{"compound": "tetragonal AlKSiO4", "space_group": "I-4, tetragonal", "method": "DFT-HSE06", "calculated widest gap near the Fermi level [eV]": 6.402, "calculated gap between filled and empty levels [eV]": 6.402}
{"compound": "trigonal Zn2Sc2O5", "space_group": "P-3m1, trigonal", "method": "DFT-HSE06", "calculated widest gap near the Fermi level [eV]": 4.307, "calculated gap between filled and empty levels [eV]": 4.307}
{"compound": "monoclinic CdPb4Se2Te3", "space_group": "Cm, monoclinic", "system": "neutral cadmium-on-lead antisite (site 4 of 4), 30-atom simulation cell", "method": "HSEsol", "calculated widest gap near the Fermi level [eV]": 1.076, "calculated gap between filled and empty levels [eV]": 1.076}
{"compound": "monoclinic Al3In2Sc3N8", "space_group": "P2/m, monoclinic", "method": "DFT-HSE06", "calculated widest gap near the Fermi level [eV]": 2.714, "calculated gap between filled and empty levels [eV]": 2.714}
{"compound": "cubic SiN2", "space_group": "Pa-3, cubic", "system": "germanium on the silicon site, 1 out of 8", "method": "vdW-DF-cx", "calculated widest gap near the Fermi level [eV]": 4.372, "calculated gap between filled and empty levels [eV]": 4.372}
{"compound": "hexagonal lanthanum lutetium oxide", "space_group": "P63/mmc, hexagonal", "method": "DFT-HSE06", "calculated widest gap near the Fermi level [eV]": 4.725, "calculated gap between filled and empty levels [eV]": 4.725, "expt.": "LaLuO3 (Pnma): optical gap 5.6 eV (at an unstated temperature, on a single crystal)"}
{"compound": "SnGa2O4", "space_group": "Ama2", "system": "neutral He interstitial, 42-atom cell", "method": "DFT (LDA)", "calculated widest gap near the Fermi level [eV]": 2.874, "calculated gap between filled and empty levels [eV]": 2.874}
{"compound": "chalcopyrite copper gallium sulfide", "system": "platinum on the gallium site, 1 out of 8", "method": "mBEEF", "remark": "doubtful: the moment doesn't fit the electron count, so bands are partly filled on this k-mesh", "calculated widest gap near the Fermi level [eV]": 0.722, "calculated gap between filled and empty levels [eV]": 0.000, "expt.": "undoped CuGaS2 (chalcopyrite, I-42d): band gap 2.4 eV (300 K)"}
{"compound": "monoclinic GaSnF5", "space_group": "C2/c, monoclinic", "method": "MN15", "calculated widest gap near the Fermi level [eV]": 6.682, "calculated gap between filled and empty levels [eV]": 6.682}
{"compound": "CaMg5Se6", "space_group": "C2/m", "system": "neutral Mg vacancy (site 3 of 3), 36-atom cell", "method": "DFT-HSE06", "calculated widest gap near the Fermi level [eV]": 3.042, "calculated gap between filled and empty levels [eV]": 0.000, "net spin moment of the cell [μB]": 0.000, "largest spin moment on one atom [μB]": 0.000}
{"compound": "tetragonal bismuth oxyselenide", "space_group": "I4/mmm, tetragonal", "system": "rhenium on the bismuth site, 1 out of 18", "method": "DFT-PBEsol", "remark": "doubtful", "calculated widest gap near the Fermi level [eV]": 0.328}
{"compound": "monoclinic Al4Ga4P7As", "space_group": "Cm, monoclinic", "system": "carbon on the phosphorus site (site 6 of 7), 1 out of 21", "method": "DFT-HSE06", "calculated widest gap near the Fermi level [eV]": 2.070, "calculated gap between filled and empty levels [eV]": 0.000}
{"compound": "tetragonal red lead", "space_group": "P42/mbc, tetragonal", "system": "tellurium on the lead site (3-fold site), 1 out of 12", "method": "LMBJ", "calculated widest gap near the Fermi level [eV]": 1.800, "calculated gap between filled and empty levels [eV]": 1.800, "expt.": "undoped Pb3O4 (P42/mbc): band gap 2.1 eV (diffuse reflectance spectroscopy)"}
{"compound": "rhombohedral Zn3HgS3Se", "space_group": "R3m, rhombohedral", "system": "neutral mercury-on-sulfur antisite (site 3 of 3), 32-atom simulation cell", "method": "RS-DDH+SOC", "calculated widest gap near the Fermi level [eV]": 1.491, "calculated gap between filled and empty levels [eV]": 0.498}
{"compound": "triclinic manganese antimony telluride", "space_group": "P-1, triclinic", "method": "r2SCAN0", "remark": "not the ground state; doubtful: it relaxed to a cell whose proportions differ from the given one's by over 8%", "calculated widest gap near the Fermi level [eV]": 1.872, "calculated gap between filled and empty levels [eV]": 1.872, "largest spin moment on one atom [μB]": 4.706}
{"compound": "monoclinic ZnHg3Cd4S8", "space_group": "Pm, monoclinic", "system": "neutral sulfur-site vacancy (site 7 of 8), 32-atom simulation cell", "method": "DFT-HSE06", "calculated widest gap near the Fermi level [eV]": 1.885, "calculated gap between filled and empty levels [eV]": 1.885}
{"compound": "Ga6Te5Se", "system": "Sn substituting for Ga (site 2 of 6) in a sheet, 1 in 18", "method": "DFT-HSE06", "calculated widest gap near the Fermi level [eV]": 1.143, "calculated gap between filled and empty levels [eV]": 0.000}
{"compound": "monoclinic NiKCsC4N4", "space_group": "C2/c, monoclinic", "system": "neutral potassium-site vacancy, 44-atom simulation cell", "method": "DFT-HSE06", "remark": "doubtful: the run may have ended in a false, metastable or unconverged electronic or spin state", "calculated widest gap near the Fermi level [eV]": 2.034, "largest spin moment on one atom [μB]": 0.444}
{"compound": "monoclinic Al2GaPSb2", "space_group": "Cm, monoclinic", "system": "neutral antimony-site vacancy, 30-atom simulation cell", "method": "DFT-PBEsol", "remark": "doubtful", "calculated widest gap near the Fermi level [eV]": 0.289, "calculated gap between filled and empty levels [eV]": 0.000}
{"compound": "orthorhombic magnesium orthovanadate", "space_group": "Cmce, orthorhombic", "system": "sodium on the magnesium site (site 2 of 2), 1 out of 6", "method": "HISS", "calculated widest gap near the Fermi level [eV]": 4.492, "calculated gap between filled and empty levels [eV]": 0.106, "net spin moment of the cell [μB]": 1, "largest spin moment on one atom [μB]": 0.356, "expt.": "undoped Mg3V2O8 (Cmce): optical gap 3.85 eV (fundamental absorption boundary, optical absorption)"}
{"compound": "monoclinic AsS2", "space_group": "P21, monoclinic", "system": "germanium on the sulfur site (site 1 of 8), 1 out of 16", "method": "HISS+SOC", "calculated widest gap near the Fermi level [eV]": 1.713, "calculated gap between filled and empty levels [eV]": 1.713}
{"compound": "monoclinic NbTiLaO6", "space_group": "C2, monoclinic", "system": "sulfur on the oxygen site (site 2 of 6), 1 out of 24", "method": "r2SCAN+D3(BJ)-ATM", "remark": "doubtful: the cells may differ in a second way, such as a distortion that only some of them made, so their differences needn't come from the stated change", "calculated widest gap near the Fermi level [eV]": 2.748, "calculated gap between filled and empty levels [eV]": 2.748}
{"compound": "orthorhombic Sn2InBr5", "space_group": "Fmmm, orthorhombic", "system": "zinc on the indium site, 1 out of 4", "method": "DFT-HSE06", "remark": "doubtful: the cell's symmetry or starting geometry may have kept it from a lower structure", "calculated widest gap near the Fermi level [eV]": 1.271, "calculated gap between filled and empty levels [eV]": 1.271}
{"compound": "monoclinic Ga4CdO7", "space_group": "C2/c, monoclinic", "method": "DD-r2SCANH", "calculated widest gap near the Fermi level [eV]": 5.275, "calculated gap between filled and empty levels [eV]": 5.275}